Computed values

Task: estimate the DFT-r2SCAN result for BaRu₂P₂ in I4/mmm, #139.
Answer: logarithmic average phonon frequency ω_log in r2SCAN 18.6 meV and r2SCAN-calculated λ × mean-squared phonon energy 158 meV²

Q: What does DFT-r2SCAN give for KCuTe in P6₃/mmc, #194?
A: The average volume per atom is 29 Å³/atom.
In experiments on it, the volume is 28.57 Å³/atom (diffraction).

Task: estimate the DFT-HSE06 result for Mg₆SiN₂Se in P4/mmm, #123.
Answer: total magnetic moment per atom 0.0 μ_B/atom

Task: estimate the r²SCAN+rVV10 result for Na3PS4 in I-43m.
Answer: electron effective mass m* 0.61 m_0

Task: estimate the DFT-r2SCAN result for PdP4S5 in P42/mnm.
Answer: clamped-ion dielectric permittivity ε(∞) 6.46

Task: estimate the DFT-r2SCAN result for CsAgBr2 in Cmcm.
Answer: total magnetic moment per atom 0.0 μ_B/atom

Task: estimate the phonons alone in PBEsol, at 300 K result for RhBe₂ in I4/mmm, #139.
Answer: electronic mean free path ℓ at T = 300 K 13.2 nm

Q: What does DFT-r2SCAN give for Li₂NiH₂ in I4/mmm, #139?
A: The average volume per atom is 8 Å³/atom.